Relaxed structures from a DFT study of interstitial Pd in PbSe (Fm-3m)

They can include metastable forms and reference structures, such as a clean host or a free molecule. Learned potentials proposed many of the starting structures, and made any amorphous part.

A periodic cell (Pb64PdSe64, charge +2), relaxed in r2SCAN+rVV10:
129
Lattice="-12.2813 0 12.2813 0 12.2813 12.2813 -12.2813 12.2813 0" pbc="T T T"
Pb -0.011 0.017 0.007
Pb -6.158 6.157 0.082
Pb -3.065 0.017 3.061
Pb -6.133 3.073 3.082
Se -3.071 3.094 3.07
Pb -9.221 6.146 3.142
Se -6.147 6.157 3.135
Pb -12.281 9.25 3.071
Se -9.213 9.216 3.07
Pb -6.148 9.214 3.069
Se -12.283 12.3 3.07
Pb -9.215 12.294 3.083
Se -6.141 3.11 6.141
Pb -3.079 3.071 6.136
Pb -12.212 6.145 6.132
Pb -6.136 6.132 6.133
Se -9.233 6.169 6.121
Se -3.139 6.156 6.146
Se -12.282 9.216 6.139
Se -6.153 9.236 6.147
Pb -3.075 9.211 6.141
Pb -15.359 9.275 6.127
Pb -9.222 9.258 6.13
Pb -6.134 12.243 6.13
Se -15.351 12.306 6.138
Pb -12.27 12.293 6.138
Se -9.212 12.329 6.142
Se -12.278 15.373 6.144
Pb -0.085 6.155 6.157
Pb -12.271 3.072 9.22
Se -9.212 3.11 9.212
Pb -9.218 6.132 9.217
Pb -3.142 6.141 9.221
Pb -15.27 6.156 9.196
Se -12.217 6.156 9.206
Se -6.122 6.166 9.23
Se -15.349 9.228 9.207
Pb -12.284 9.213 9.205
Se -9.206 9.236 9.2
Se -3.076 9.214 9.21
Pb -6.136 9.257 9.217
Pb -9.223 12.243 9.219
Se -18.423 12.285 9.211
Pb -15.368 12.27 9.208
Se -12.282 12.282 9.212
Se -6.144 12.325 9.208
Pb -3.087 12.291 9.211
Pb -18.433 15.316 9.202
Pb -12.332 15.276 9.219
Se -15.374 15.378 9.207
Se -12.305 18.431 9.227
Se -9.26 15.367 9.26
Pb -9.515 18.237 9.513
Pb -6.132 6.142 12.211
Se -9.207 6.157 12.215
Pb -15.356 3.082 12.279
Se -12.283 3.094 12.282
Pb -9.217 3.072 12.273
Se -15.359 6.154 12.275
Pb -12.292 6.151 12.292
Se -18.427 9.228 12.285
Pb -15.358 9.214 12.276
Se -12.281 9.214 12.278
Pb -9.212 9.212 12.277
Se -6.142 9.214 12.277
Pb -3.078 9.248 12.274
Pb -21.507 9.275 12.275
Se -21.496 12.306 12.284
Pb -18.426 12.271 12.266
Se -15.354 12.291 12.279
Pb -12.291 12.271 12.288
Se -9.213 12.281 12.278
Pb -6.142 12.292 12.266
Se -3.073 12.299 12.279
Pb -15.353 15.328 12.282
Pb -9.216 15.276 12.336
Se -18.427 15.378 12.261
Se -12.289 15.368 12.287
Se -6.146 15.372 12.276
Se -15.366 18.435 12.268
Pb -12.344 18.431 12.343
Se -9.229 18.429 12.303
Se -12.288 21.504 12.286
Pb -15.343 6.151 15.342
Pb -9.195 6.157 15.268
Se -9.21 9.23 15.343
Pb -15.346 12.272 15.343
Se -6.142 12.306 15.346
Pb -18.415 15.278 15.303
Se -15.346 15.368 15.346
Se -18.407 18.432 15.331
Pb -15.291 18.431 15.29
Se -15.348 21.504 15.345
Pb -12.276 3.084 15.357
Se -12.277 6.156 15.358
Se -15.356 9.215 15.352
Pb -12.284 9.217 15.351
Pb -6.133 9.276 15.351
Se -18.423 12.283 15.351
Se -12.282 12.293 15.353
Pb -9.212 12.273 15.363
Pb -12.279 15.33 15.355
Se -21.489 15.373 15.356
Se -9.207 15.381 15.373
Se -12.27 18.437 15.364
Pb -18.121 18.237 18.121
Se -21.669 18.453 18.247
Se -12.291 9.23 18.423
Se -15.356 12.281 18.42
Pb -12.271 12.272 18.422
Se -9.216 12.287 18.419
Pb -15.299 15.275 18.418
Pb -9.199 15.315 18.435
Pb -21.5 15.398 18.415
Se -18.374 15.367 18.374
Se -12.261 15.381 18.427
Se -15.33 18.429 18.404
Pb -21.489 21.482 18.426
Se -18.405 21.517 18.4
Pb -18.412 24.521 18.408
Pd -19.961 18.747 19.956
Pb -12.283 9.275 21.501
Se -12.288 12.306 21.492
Pb -18.414 15.395 21.502
Se -15.358 15.372 21.488
Se -21.516 21.517 21.51
Pb -18.436 21.481 21.48
Pb -21.507 24.521 21.503
Se -18.251 18.448 21.663

A periodic cell (Pb64PdSe64, charge +1, atomic moments summing to 0.8 μB), relaxed in r2SCAN+rVV10 with forces of up to 0.10 eV/Å left:
129
Lattice="-12.2813 0 12.2813 0 12.2813 12.2813 -12.2813 12.2813 0" pbc="T T T"
Pb -6.143 6.151 0.04
Se -9.216 9.206 3.049
Pb -6.141 3.067 3.076
Se -3.074 3.072 3.07
Pb -9.219 6.142 3.104
Se -6.145 6.141 3.106
Pb -12.287 9.222 3.065
Pb -6.151 9.204 3.087
Se -12.288 12.283 3.063
Pb -9.219 12.282 3.062
Se -6.151 3.07 6.147
Pb -3.082 3.067 6.136
Pb -12.248 6.143 6.133
Pb -6.154 6.132 6.149
Se -3.108 6.142 6.142
Pb -0.041 6.149 6.135
Se -9.212 6.154 6.139
Se -12.303 9.207 6.136
Pb -9.229 9.218 6.123
Pb -3.091 9.205 6.145
Pb -6.147 12.234 6.142
Se -15.36 12.284 6.143
Pb -12.29 12.283 6.133
Se -9.22 12.282 6.131
Se -12.293 15.355 6.137
Se -6.165 9.207 6.163
Pb -12.276 3.068 9.211
Se -9.204 3.07 9.201
Pb -6.144 3.071 9.208
Se -12.246 6.142 9.207
Pb -9.203 6.132 9.198
Pb -3.108 6.144 9.214
Pb -15.312 6.151 9.209
Se -6.142 6.154 9.21
Se -15.314 9.218 9.213
Pb -12.265 9.205 9.201
Se -9.188 9.207 9.186
Pb -6.128 9.218 9.223
Se -3.052 9.209 9.212
Pb -9.21 12.234 9.205
Se -18.416 12.318 9.217
Pb -15.343 12.288 9.209
Se -12.275 12.276 9.204
Se -6.134 12.283 9.217
Pb -12.313 15.309 9.2
Se -9.211 15.311 9.209
Se -15.351 15.359 9.209
Se -12.336 18.418 9.212
Pb -18.364 9.27 9.27
Pb -9.418 18.218 9.411
Se -9.21 6.142 12.243
Pb -6.138 6.143 12.244
Se -12.281 3.072 12.277
Pb -9.216 3.067 12.27
Se -15.352 6.142 12.282
Pb -12.287 6.139 12.281
Se -18.42 9.218 12.319
Pb -15.342 9.206 12.29
Se -12.279 9.207 12.276
Pb -9.206 9.204 12.26
Se -6.139 9.208 12.3
Pb -3.069 9.222 12.282
Se -21.49 12.283 12.273
Pb -18.424 12.288 12.29
Se -15.35 12.28 12.283
Pb -12.28 12.277 12.276
Se -9.209 12.276 12.271
Pb -6.139 12.283 12.284
Se -3.068 12.284 12.284
Pb -15.35 15.345 12.283
Pb -9.207 15.307 12.307
Se -18.424 15.359 12.282
Se -12.281 15.353 12.277
Se -6.141 15.356 12.285
Se -15.356 18.423 12.277
Pb -12.312 18.423 12.307
Se -9.214 18.417 12.332
Se -12.28 21.49 12.277
Pb -12.283 3.076 15.349
Pb -15.353 6.139 15.346
Se -12.287 6.142 15.346
Pb -9.217 6.149 15.311
Pb -12.295 9.206 15.338
Se -9.217 9.218 15.311
Se -12.287 12.281 15.345
Pb -9.216 12.286 15.337
Pb -18.432 15.308 15.321
Pb -12.289 15.345 15.344
Se -21.496 15.354 15.34
Se -9.213 15.359 15.348
Se -18.421 18.417 15.298
Pb -15.326 18.423 15.321
Se -15.358 9.207 15.354
Pb -6.144 9.228 15.37
Se -18.428 12.276 15.358
Pb -15.357 12.277 15.352
Se -6.147 12.284 15.356
Pb -3.077 12.282 15.354
Se -15.356 15.353 15.352
Se -12.281 18.424 15.352
Se -15.356 21.49 15.353
Pb -18.222 18.218 18.216
Se -21.598 18.426 18.315
Se -12.322 9.218 18.416
Pb -9.273 9.266 18.359
Se -15.362 12.276 18.424
Pb -12.296 12.287 18.417
Se -9.221 12.318 18.412
Se -18.424 15.311 18.422
Pb -15.325 15.307 18.426
Pb -21.506 15.359 18.408
Se -12.284 15.359 18.419
Pb -9.212 15.35 18.421
Se -15.3 18.418 18.419
Se -18.448 21.475 18.447
Pb -15.375 21.511 18.419
Pb -18.425 24.536 18.42
Pd -19.952 19.45 19.964
Pb -12.263 9.229 21.489
Pb -15.349 12.284 21.494
Se -12.277 12.284 21.485
Pb -18.418 15.357 21.497
Se -15.347 15.356 21.491
Se -21.467 21.475 21.466
Pb -21.494 24.536 21.489
Se -18.313 18.424 21.602
Pb -21.495 21.51 24.539
Pb -12.278 12.282 24.556
Pb -15.356 15.358 24.558

A periodic cell (Pb64PdSe64), relaxed in r2SCAN+rVV10:
129
Lattice="-12.2813 0 12.2813 0 12.2813 12.2813 -12.2813 12.2813 0" pbc="T T T"
Pb 0 0.001 0.001
Pb -3.07 3.07 -0.001
Pb -6.137 6.139 0.008
Pb -9.213 9.214 0.007
Pb -3.069 0 3.069
Pb -6.139 3.075 3.075
Se -3.069 3.069 3.069
Pb 0.001 3.069 3.07
Pb -9.202 6.147 3.094
Se -6.141 6.14 3.073
Pb -3.075 6.138 3.075
Pb -12.277 9.21 3.076
Se -9.21 9.209 3.075
Pb -6.149 9.2 3.091
Se -12.281 12.28 3.07
Pb -9.212 12.277 3.076
Pb -6.137 0.005 6.137
Pb -9.203 3.092 6.148
Se -6.143 3.069 6.142
Pb -3.075 3.074 6.138
Pb -12.261 6.147 6.149
Pb -6.138 6.137 6.138
Se -3.073 6.14 6.141
Pb -0.007 6.138 6.137
Pb -15.345 9.212 6.137
Se -12.277 9.209 6.142
Pb -9.213 9.214 6.139
Pb -3.094 9.201 6.147
Se -15.346 12.283 6.139
Pb -12.276 12.276 6.139
Se -9.211 12.277 6.141
Pb -6.15 12.262 6.15
Se -12.285 15.346 6.14
Pb -9.21 15.343 6.139
Se -9.195 6.153 6.157
Se -6.154 9.195 6.153
Pb -9.214 0.007 9.214
Pb -12.277 3.076 9.213
Se -9.209 3.071 9.208
Pb -6.148 3.091 9.203
Pb -15.343 6.139 9.212
Se -12.278 6.141 9.21
Pb -9.214 6.138 9.213
Pb -3.093 6.146 9.203
Se -6.158 6.153 9.194
Se -15.296 9.214 9.212
Pb -12.26 9.2 9.202
Se -9.198 9.195 9.197
Pb -6.141 9.215 9.211
Se -3.074 9.209 9.21
Pb -0.008 9.214 9.214
Se -18.419 12.335 9.213
Pb -15.333 12.296 9.209
Se -12.278 12.276 9.211
Pb -9.201 12.26 9.201
Se -6.141 12.278 9.21
Pb -3.076 12.278 9.211
Pb -12.298 15.331 9.211
Se -9.215 15.295 9.215
Pb -6.139 15.345 9.21
Se -15.354 15.352 9.211
Se -12.335 18.418 9.216
Pb -18.309 9.321 9.325
Pb -9.324 18.31 9.326
Se -12.282 3.07 12.282
Pb -9.214 3.075 12.277
Se -15.347 6.138 12.285
Pb -12.275 6.138 12.275
Se -9.21 6.141 12.277
Pb -6.149 6.146 12.261
Se -18.42 9.213 12.336
Pb -15.336 9.208 12.296
Se -12.279 9.21 12.277
Pb -9.204 9.2 12.257
Se -6.142 9.209 12.277
Pb -3.075 9.211 12.277
Se -21.493 12.285 12.286
Pb -18.424 12.296 12.299
Se -15.353 12.281 12.28
Pb -12.281 12.28 12.281
Se -9.211 12.277 12.278
Pb -6.14 12.277 12.275
Se -3.07 12.281 12.281
Pb -9.211 15.332 12.299
Se -6.14 15.348 12.285
Se -18.422 15.352 12.278
Pb -15.352 15.351 12.281
Se -12.281 15.351 12.281
Se -15.356 18.421 12.277
Pb -12.302 18.42 12.303
Se -9.216 18.418 12.336
Se -12.286 21.491 12.286
Se -12.285 6.138 15.347
Pb -9.212 6.137 15.343
Pb -12.298 9.207 15.334
Se -9.212 9.213 15.295
Pb -6.137 9.212 15.345
Pb -9.209 12.297 15.332
Se -6.139 12.283 15.347
Se -21.492 15.346 15.347
Pb -18.422 15.333 15.336
Se -18.416 18.417 15.299
Pb -15.332 18.419 15.334
Se -15.347 21.491 15.346
Se -15.355 9.21 15.354
Se -18.421 12.276 15.354
Pb -15.352 12.28 15.352
Se -12.28 12.281 15.352
Se -15.351 15.351 15.351
Pb -12.281 15.352 15.352
Se -9.212 15.352 15.354
Se -12.277 18.42 15.356
Pb -9.329 9.323 18.305
Pb -18.314 18.314 18.315
Se -12.337 9.213 18.42
Se -15.354 12.277 18.421
Pb -12.3 12.297 18.424
Se -9.213 12.336 18.419
Se -18.417 15.296 18.418
Pb -15.336 15.334 18.422
Se -12.278 15.352 18.422
Se -21.519 18.392 18.394
Se -15.298 18.417 18.417
Se -18.395 21.515 18.396
Pd -19.972 19.965 19.962
Se -12.286 12.284 21.493
Se -15.347 15.348 21.492
Se -18.396 18.396 21.517
Se -21.523 21.521 21.523

A periodic cell (Pb64PdSe64), relaxed in r2SCAN+rVV10 with forces of up to 0.13 eV/Å left:
129
Lattice="-12.2813 0 12.2813 0 12.2813 12.2813 -12.2813 12.2813 0" pbc="T T T"
Pb -6.152 9.202 3.05
Pb -9.267 12.274 3.017
Se -3.077 3.067 3.064
Pb -0.014 3.071 3.056
Se -6.148 6.131 3.059
Pb -3.082 6.126 3.056
Se -9.217 9.207 3.066
Se -12.292 12.279 3.062
Se -6.146 3.055 6.137
Pb -3.098 3.059 6.133
Se -9.225 6.131 6.136
Pb -6.152 6.124 6.133
Se -3.076 6.091 6.137
Pb -0.012 6.136 6.133
Se -6.182 9.144 6.103
Se -12.295 9.207 6.135
Pb -9.234 9.202 6.132
Se -15.388 12.266 6.146
Pb -12.352 12.273 6.129
Se -9.314 12.28 6.139
Se -12.291 15.35 6.135
Pb -9.264 15.388 6.135
Pd -4.798 10.928 7.469
Se -9.219 3.066 9.207
Pb -6.151 3.058 9.186
Se -12.287 6.139 9.206
Pb -9.227 6.125 9.202
Se -6.146 6.091 9.208
Pb -3.077 6.151 9.207
Se -15.361 9.213 9.204
Pb -12.307 9.213 9.196
Se -9.252 9.207 9.212
Se -3.069 9.209 9.213
Pb -0.023 9.206 9.203
Se -18.418 12.265 9.178
Pb -15.369 12.278 9.195
Se -12.295 12.278 9.202
Pb -9.235 12.277 9.204
Pb -12.299 15.347 9.205
Se -9.221 15.349 9.207
Pb -6.155 15.35 9.201
Se -15.358 15.357 9.207
Se -12.284 18.417 9.207
Pb -9.218 18.421 9.209
Pb -6.225 9.141 9.261
Se -6.178 12.303 9.265
Pb -18.436 12.272 12.213
Se -12.289 3.069 12.276
Pb -9.228 3.069 12.27
Se -15.359 6.139 12.278
Pb -12.294 6.137 12.271
Se -9.219 6.136 12.277
Pb -6.15 6.134 12.271
Se -18.429 9.205 12.27
Pb -15.369 9.214 12.257
Se -12.287 9.209 12.277
Pb -9.229 9.207 12.282
Se -6.146 9.203 12.317
Pb -3.08 9.206 12.26
Se -21.503 12.277 12.273
Se -15.362 12.279 12.268
Pb -12.304 12.279 12.261
Se -9.227 12.277 12.281
Pb -6.16 12.272 12.27
Se -3.077 12.279 12.319
Pb -0.016 12.278 12.267
Se -18.43 15.349 12.274
Pb -15.36 15.347 12.266
Se -12.288 15.349 12.277
Pb -9.226 15.347 12.27
Se -6.151 15.351 12.279
Pb -3.086 15.356 12.276
Se -15.358 18.418 12.281
Pb -12.292 18.42 12.273
Se -9.219 18.416 12.278
Pb -6.152 18.419 12.267
Se -12.284 21.489 12.28
Pb -9.219 21.482 12.269
Se -12.288 6.138 15.346
Pb -9.223 6.14 15.342
Se -15.353 9.209 15.311
Pb -12.282 9.208 15.335
Pb -6.146 9.218 15.344
Se -18.426 12.281 15.253
Pb -15.361 12.279 15.329
Se -12.284 12.279 15.337
Pb -9.228 12.277 15.337
Se -6.145 12.275 15.345
Pb -3.098 12.273 15.347
Se -21.496 15.346 15.35
Pb -12.295 15.348 15.339
Se -9.217 15.345 15.347
Pb -6.155 15.346 15.337
Pb -18.43 15.388 15.301
Se -15.357 15.351 15.343
Se -18.428 18.423 15.344
Pb -15.356 18.424 15.347
Se -12.287 18.417 15.346
Pb -9.221 18.417 15.345
Se -15.355 21.49 15.343
Pb -12.296 21.484 15.345
Se -9.212 9.208 15.352
Pb -18.665 12.495 18.182
Pb -15.299 9.139 18.334
Se -12.245 9.205 18.418
Pb -9.219 9.218 18.418
Se -15.295 12.309 18.383
Pb -12.293 12.275 18.405
Se -9.219 12.275 18.42
Pb -6.174 12.283 18.392
Pb -9.228 15.347 18.41
Se -18.425 15.431 18.42
Pb -15.364 15.353 18.41
Se -12.286 15.353 18.414
Se -21.502 18.423 18.418
Se -15.36 18.423 18.416
Pb -12.299 18.421 18.413
Pb -18.43 18.465 18.416
Se -18.418 21.508 18.426
Pb -15.368 21.49 18.416
Se -12.246 12.278 21.487
Pb -9.217 12.272 21.467
Se -15.357 15.386 21.489
Pb -12.289 15.356 21.48
Se -18.429 18.42 21.486
Pb -15.368 18.43 21.478
Se -21.502 21.488 21.49
Pb -18.43 21.488 21.478
Pb -15.296 12.351 21.55

A periodic cell (Pb64PdSe64), relaxed in r2SCAN+rVV10 with forces of up to 0.10 eV/Å left:
129
Lattice="-12.2813 0 12.2813 0 12.2813 12.2813 -12.2813 12.2813 0" pbc="T T T"
Pb -9.203 9.221 0.017
Pb -6.137 3.065 3.09
Se -3.067 3.076 3.071
Se -6.136 6.096 3.074
Pb -3.051 6.133 3.08
Pb -9.204 6.165 3.079
Pb -12.264 9.221 3.079
Se -9.218 9.221 3.064
Pb -15.358 12.283 3.088
Se -12.329 12.293 3.07
Pd -7.546 10.85 4.697
Pb -9.192 3.066 6.145
Se -6.14 3.068 6.143
Pb -12.277 6.138 6.149
Se -9.209 6.098 6.147
Se -3.06 6.141 6.146
Pb -15.351 9.224 6.141
Se -12.324 9.212 6.146
Se -15.349 12.284 6.137
Pb -15.344 15.354 6.149
Se -12.282 15.36 6.146
Pb -6.132 6.139 6.151
Pb -9.281 9.138 6.24
Se -6.108 9.165 6.178
Pb -18.402 12.286 6.158
Pb -12.272 12.284 6.154
Se -9.257 12.308 6.169
Pb -9.206 15.359 6.153
Pb -12.275 3.076 9.221
Se -9.211 3.074 9.215
Pb -15.343 6.145 9.219
Se -12.278 6.144 9.217
Pb -9.202 6.134 9.23
Se -6.136 6.141 9.223
Pb -18.422 9.225 9.207
Se -15.355 9.215 9.208
Pb -12.287 9.216 9.229
Pb -6.134 9.211 9.228
Se -3.069 9.214 9.213
Pb -21.475 12.281 9.204
Se -18.426 12.285 9.209
Pb -15.345 12.286 9.217
Se -12.286 12.287 9.221
Pb -9.21 12.29 9.225
Pb -3.036 12.281 9.246
Pb -18.414 15.355 9.218
Se -15.351 15.354 9.212
Pb -12.275 15.357 9.22
Se -9.211 15.36 9.219
Pb -6.138 15.384 9.246
Pb -15.344 18.425 9.219
Se -12.279 18.425 9.217
Se -9.216 9.215 9.26
Se -6.144 12.288 9.286
Se -18.417 9.215 12.234
Se -21.493 12.293 12.235
Pb -12.279 0.008 12.283
Pb -15.342 3.078 12.288
Se -12.279 3.08 12.284
Pb -9.202 3.092 12.28
Pb -18.414 6.138 12.284
Se -15.346 6.147 12.285
Pb -12.272 6.148 12.291
Se -9.206 6.151 12.287
Pb -15.332 9.218 12.273
Se -12.277 9.22 12.286
Pb -9.196 9.228 12.306
Se -6.136 9.217 12.291
Pb -18.409 12.287 12.285
Se -15.341 12.289 12.276
Pb -12.267 12.292 12.296
Se -9.206 12.291 12.286
Pb -6.137 12.28 12.329
Se -3.068 12.288 12.283
Se -18.417 15.364 12.28
Pb -15.343 15.359 12.288
Se -12.28 15.36 12.284
Pb -9.208 15.361 12.294
Se -6.138 15.357 12.284
Pb -18.412 18.432 12.296
Se -15.346 18.427 12.285
Pb -12.273 18.431 12.291
Se -9.207 18.429 12.284
Pb -15.347 21.495 12.291
Se -12.28 21.5 12.283
Pb -18.313 9.127 15.267
Se -15.301 9.218 15.347
Se -18.387 12.32 15.294
Pb -21.573 12.381 15.271
Pb -12.283 3.091 15.361
Se -12.277 6.151 15.358
Pb -12.254 9.227 15.366
Se -9.201 9.229 15.362
Pb -15.338 12.293 15.352
Se -12.274 12.291 15.357
Pb -9.205 12.295 15.359
Se -6.154 12.275 15.375
Se -21.493 15.406 15.353
Pb -18.412 15.363 15.357
Se -15.345 15.363 15.352
Pb -12.27 15.361 15.355
Se -9.208 15.371 15.355
Pb -21.477 18.448 15.367
Se -18.417 18.433 15.357
Pb -15.346 18.434 15.356
Se -12.28 18.429 15.357
Pb -18.417 21.502 15.365
Se -15.343 21.501 15.351
Pb -15.337 9.211 18.43
Se -12.273 9.215 18.427
Se -15.28 12.287 18.419
Pb -12.234 12.279 18.426
Se -9.188 12.273 18.409
Se -18.423 15.42 18.421
Pb -15.317 15.384 18.425
Se -12.279 15.355 18.425
Pb -24.549 18.429 18.433
Se -21.487 18.427 18.428
Se -15.347 18.43 18.426
Pb -18.418 18.458 18.425
Pb -21.48 21.499 18.427
Se -18.429 21.513 18.415
Pb -18.244 12.447 18.602
Se -12.28 12.286 21.495
Se -15.353 15.353 21.492
Pb -21.489 18.432 21.5
Se -18.418 18.43 21.497
Pb -24.553 21.494 21.498
Se -21.494 21.498 21.501

A periodic cell (Pb27PdSe27), relaxed in r2SCAN+rVV10:
55
Lattice="9.2109 0 -9.2109 0 9.2109 -9.2109 9.2109 9.2109 0" pbc="T T T"
Pb 11.987 11.997 -18.205
Pb 15.522 15.486 -18.248
Pb 15.303 12.261 -15.359
Pb 9.227 6.111 -15.287
Pb 12.254 9.146 -15.298
Se 9.188 9.196 -15.336
Se 12.253 12.254 -15.281
Pb 12.282 15.314 -15.315
Se 15.311 15.341 -15.307
Se 9.17 6.125 -12.284
Se 6.127 9.159 -12.272
Pb 9.181 9.19 -12.268
Se 12.27 9.238 -12.26
Pb 15.332 9.196 -12.28
Pb 6.115 12.247 -12.284
Se 15.359 12.239 -12.289
Se 9.233 12.261 -12.273
Pb 9.224 15.338 -12.267
Se 12.246 15.363 -12.284
Pb 12.258 18.391 -12.271
Pb 6.137 6.11 -12.207
Pb 12.259 6.153 -12.245
Pb 12.257 12.27 -12.242
Se 9.086 3.062 -9.195
Pb 3.101 6.069 -9.156
Se 6.122 6.119 -9.211
Pb 9.171 6.119 -9.17
Se 12.157 6.257 -9.164
Se 3.053 9.081 -9.181
Pb 6.126 9.153 -9.198
Se 9.192 9.188 -9.194
Pb 12.246 9.214 -9.195
Pb 18.372 9.166 -9.208
Se 15.326 9.252 -9.199
Se 6.215 12.159 -9.174
Pb 9.199 12.245 -9.226
Se 12.249 12.255 -9.168
Pb 15.275 12.284 -9.223
Se 9.277 15.336 -9.215
Se 6.11 3.057 -6.154
Pb 6.104 0.003 -6.106
Pb 9.124 3.047 -6.103
Se 3.031 6.116 -6.138
Pb 6.156 6.132 -6.078
Se 9.173 6.13 -6.141
Se 6.114 9.197 -6.125
Pb 9.178 9.187 -6.137
Se 12.252 9.181 -6.111
Pb 12.239 12.238 -6.093
Se 9.177 12.264 -6.117
Se 6.117 6.121 -3.092
Se 9.197 9.196 -3.054
Pb 9.171 12.26 -3.088
Se 3.056 3.058 -3.046
Pd 4.481 4.522 -0.968

A periodic cell (Pb27PdSe27, charge +1, atomic moments summing to 0.8 μB), relaxed in r2SCAN+rVV10 with forces of up to 0.11 eV/Å left:
55
Lattice="9.2109 0 -9.2109 0 9.2109 -9.2109 9.2109 9.2109 0" pbc="T T T"
Pb 9.215 9.203 -18.401
Se 9.251 9.191 -15.336
Se 12.275 12.22 -15.349
Pb 15.349 12.286 -15.337
Se 15.327 15.333 -15.306
Pd 13.757 17.058 -13.807
Pb 9.209 3.087 -12.269
Se 9.278 6.133 -12.27
Pb 9.241 9.209 -12.26
Se 12.301 9.188 -12.291
Se 15.366 12.207 -12.256
Pb 6.165 12.284 -12.257
Se 9.223 12.269 -12.27
Pb 12.287 12.282 -12.275
Pb 9.219 15.327 -12.267
Se 12.304 15.301 -12.285
Pb 6.235 6.02 -12.182
Se 6.192 9.175 -12.222
Se 12.291 6.132 -9.258
Se 9.213 3.047 -9.197
Pb 6.144 3.082 -9.199
Pb 12.281 3.082 -9.199
Pb 9.2 6.125 -9.212
Se 3.079 9.188 -9.169
Pb 6.157 9.209 -9.169
Se 9.214 9.186 -9.198
Pb 12.285 9.212 -9.222
Se 15.351 9.195 -9.239
Se 6.143 12.275 -9.192
Pb 9.215 12.277 -9.2
Se 12.289 12.268 -9.209
Pb 6.148 15.331 -9.199
Se 9.215 15.334 -9.197
Pb 12.263 15.326 -9.222
Se 6.145 6.136 -9.138
Pb 6.272 0.168 -6.252
Pb 12.165 6.013 -6.246
Se 3.041 6.136 -6.156
Se 12.215 9.216 -6.206
Pb 12.261 12.288 -6.157
Pb 9.19 15.328 -6.153
Se 6.133 3.128 -6.117
Pb 9.206 3.08 -6.131
Se 9.157 6.133 -6.123
Pb 6.104 6.16 -6.113
Pb 3.073 9.201 -6.133
Se 6.126 9.204 -6.115
Pb 9.189 9.21 -6.131
Se 9.205 12.267 -6.125
Se 3.087 3.122 -3.07
Pb 3.097 6.156 -3.097
Pb 6.152 9.201 -3.055
Se 9.18 9.188 -3.063
Se 6.177 6.116 -3.022
Pb 2.928 0.186 -2.909

A periodic cell (Pb27PdSe27, charge +1, atomic moments summing to 0.7 μB), relaxed in r2SCAN+rVV10 with forces of up to 0.16 eV/Å left:
55
Lattice="9.2109 0 -9.2109 0 9.2109 -9.2109 9.2109 9.2109 0" pbc="T T T"
Se 9.097 9.203 -15.477
Pb 12.295 15.291 -15.367
Pb 9.238 6.168 -15.345
Pb 9.245 12.232 -15.34
Se 12.397 12.266 -15.334
Se 15.432 15.36 -15.3
Pb 15.332 18.412 -15.328
Pd 10.822 9.124 -13.758
Pb 9.207 3.128 -12.277
Pb 12.244 6.181 -12.327
Pb 12.255 12.235 -12.316
Pb 9.203 15.29 -12.284
Pb 15.311 15.282 -12.288
Se 9.239 6.158 -12.189
Se 6.124 9.217 -12.225
Se 9.243 12.265 -12.185
Se 15.411 12.277 -12.23
Se 12.329 15.347 -12.243
Se 12.534 9.224 -12.031
Pb 8.908 9.234 -11.914
Pb 12.289 3.135 -9.259
Pb 12.286 15.275 -9.26
Pb 9.206 6.064 -9.18
Se 6.209 6.153 -9.157
Se 12.348 6.154 -9.158
Se 3.144 9.216 -9.246
Pb 6.173 9.202 -9.201
Se 15.419 9.213 -9.159
Se 6.21 12.272 -9.156
Pb 9.212 12.345 -9.169
Se 12.351 12.274 -9.164
Pb 15.355 12.27 -9.226
Se 9.279 15.36 -9.15
Pb 9.245 18.414 -9.243
Se 9.281 3.06 -9.147
Se 9.269 9.213 -9.101
Pb 12.3 9.202 -9.1
Pb 3.465 9.229 -6.456
Pb 3.092 3.124 -6.152
Pb 6.191 6.066 -6.16
Pb 6.2 12.344 -6.154
Se 6.226 3.059 -6.087
Se 9.294 6.128 -6.072
Se 3.182 6.155 -6.127
Se 6.275 9.213 -6.105
Pb 9.32 9.201 -6.058
Se 9.299 12.287 -6.067
Se 12.299 9.207 -6.048
Pb 6.1 3.131 -3.073
Pb 6.251 9.204 -3.065
Se 9.316 9.208 -3.075
Pb 12.259 9.206 -3.114
Se 3.117 3.097 -3.034
Se 6.205 6.153 -3.024
Pb 6.138 6.134 -0.02

A periodic cell (Pb27PdSe27, charge +2), relaxed in HSE06 with forces of up to 0.12 eV/Å left:
55
Lattice="9.2109 0 -9.2109 0 9.2109 -9.2109 9.2109 9.2109 0" pbc="T T T"
Se 12.109 12.371 -15.524
Pb 9.209 6.233 -15.371
Pb 12.246 9.224 -15.387
Pb 15.339 18.361 -15.369
Se 9.227 9.255 -15.347
Se 15.344 15.428 -15.327
Pd 13.82 12.623 -13.814
Se 9.253 6.147 -12.276
Pb 6.12 6.193 -12.302
Pb 12.284 6.184 -12.298
Pb 9.163 9.122 -12.288
Pb 15.355 9.236 -12.276
Se 6.14 9.298 -12.283
Se 9.24 12.309 -12.275
Se 12.309 15.428 -12.288
Pb 12.265 18.361 -12.295
Se 12.252 9.262 -12.232
Se 15.533 12.387 -12.103
Pb 11.998 12.088 -11.998
Pb 6.133 9.123 -9.261
Se 9.217 3.096 -9.207
Se 6.147 6.146 -9.171
Se 12.294 6.144 -9.231
Pb 3.052 6.234 -9.213
Pb 9.204 6.163 -9.216
Pb 15.356 6.235 -9.222
Pb 12.255 9.117 -9.189
Se 3.076 9.253 -9.196
Se 9.22 9.256 -9.204
Se 15.364 9.256 -9.208
Se 6.146 12.306 -9.181
Pb 9.209 12.3 -9.212
Se 12.284 12.307 -9.233
Se 9.22 15.361 -9.203
Pb 6.145 3.081 -9.147
Pb 6.427 12.087 -6.424
Se 3.06 6.202 -6.151
Pb 9.234 9.116 -6.167
Se 6.191 9.261 -6.171
Pb 3.09 3.058 -6.12
Pb 9.144 3.078 -6.148
Se 9.19 6.145 -6.129
Pb 6.124 6.183 -6.139
Pb 12.285 6.179 -6.136
Se 12.3 9.279 -6.125
Se 9.191 12.31 -6.14
Se 6.042 3.167 -6.04
Se 3.175 3.167 -3.168
Pb 0.065 3.08 -3.068
Pb 6.116 3.075 -3.096
Pb 9.2 6.235 -3.064
Se 9.214 9.258 -3.059
Se 6.171 6.218 -3.042
Pb 3.062 3.08 -0.068
Pb 9.194 9.206 -0.016
